[DFT-PBEsol] CuBiO4 (Cmmm), biaxially strained by +0.5% in the (001) plane (remark: without LO-TO splitting): highest optical phonon frequency at Γ = 579 cm⁻¹
[DFT-r2SCAN] YScC (P2/m), +2.4% uniaxial strain along [010], other dimensions held (remark: without LO-TO splitting): highest optical phonon frequency at Γ = 535 cm⁻¹
[DFT-r2SCAN] ZrSi2C3 (Imm2), under uniaxial strain of +3% in the [010] direction (remark: without LO-TO splitting): highest optical phonon frequency at Γ = 797 cm⁻¹
[DFT-PBEsol] ZnGa6La (P4/mmm) (remark: without LO-TO splitting): highest optical phonon frequency at Γ = 253 cm⁻¹
[GAM] Sb3Se2 (R-3m), biaxially strained by -3.6% in the (0001) plane (remark: doubtful: it relaxed to a cell whose proportions differ from the given one's by over 8%; without LO-TO splitting): highest optical phonon frequency at Γ = 205 cm⁻¹
[DFT-r2SCAN] A15 AuTa3, biaxially strained by -1% in the (001) plane (remark: without LO-TO splitting): highest optical phonon frequency at Γ = 227 cm⁻¹
[PET-MAD-S 1.6 (machine-learned potential)] SnPd5As (P4/mmm) (remark: without LO-TO splitting): highest optical phonon frequency at Γ = 224 cm⁻¹
[DFT-PBEsol] LiK2AlCl6 (Fm-3m) (remark: without LO-TO splitting): highest optical phonon frequency at Γ = 361 cm⁻¹
[PET-OMAD-S (machine-learned potential)] Au5AgPt2 (I4/mmm), under uniaxial strain of -3% in the [110] direction (remark: without LO-TO splitting): highest optical phonon frequency at Γ = 181 cm⁻¹
[MACE-MPA-0 (machine-learned potential)] NbTa2AsP2 (Amm2), uniaxial ε_[001] = -3%, ε_⊥ = 0 (remark: without LO-TO splitting): highest optical phonon frequency at Γ = 325 cm⁻¹
[DFT (LDA)] InAsS (P2_1/m), under uniaxial strain of +0.8% in the [100] direction (remark: without LO-TO splitting): highest optical phonon frequency at Γ = 284 cm⁻¹
[PBEsol+D3(BJ)] P (R-3m), pressure: 2 GPa (remark: without LO-TO splitting): highest optical phonon frequency at Γ = 555 cm⁻¹; vs experimental value: P (orthorhombic A17 black phosphorus, Cmce) at ambient pressure: highest zone-centre phonon = 467 cm⁻¹ (Raman)
[DFT-PBEsol] SrBa2Cl6 (P-62m), sheared by +3% between the [1-100] and [0001] axes (remark: without LO-TO splitting): highest optical phonon frequency at Γ = 228 cm⁻¹
[DFT-HSE06] MnCrV4 (P4/mmm) (remark: without LO-TO splitting): highest optical phonon frequency at Γ = 361 cm⁻¹
[PET-OMat-S (machine-learned potential)] Bi2HfBa (R-3m), biaxially strained by -2% in the (0001) plane (remark: without LO-TO splitting): highest optical phonon frequency at Γ = 123 cm⁻¹
[DFT-PBEsol] Cs2YLuS4 (P-3m1) (remark: without LO-TO splitting): highest optical phonon frequency at Γ = 299 cm⁻¹